DFT results

Compound  Space group  Theory  Formation energy [eV/atom]  lab value
PtTe  R-3m, no. 166  vdW-DF3-opt2  -0.3  -
rock-salt uranium monoxide  -  SCAN  -2.2  -
L12 YPd3  Pm-3m  HSE06+D3  -1.1  formation enthalpy -316 kJ/mol (direct synthesis calorimetry)
L21 Pd2HfAl  -  PBE0  -1.0  -
Tl2Te3 (dithallium tritelluride)  Cc, no. 9  BEEF-vdW  -0.2  Tl2Te3 (C2/c): formation enthalpy -90.2 kJ/mol (at 298 K, by electromotive force measurements)
AlB2-type ScB2  P6/mmm  vdW-DF-cx  -0.9  formation enthalpy -307 kJ/mol (AlB2 type, solution calorimetry)
Na2Ti2As2O  I4/mmm, no. 139  DFT (PBEsol)  -1.3  -
LaNi  Cmcm, no. 63  optB88-vdW  -0.4  formation enthalpy -49.6 kJ/mol (298 K, high temperature calorimetry)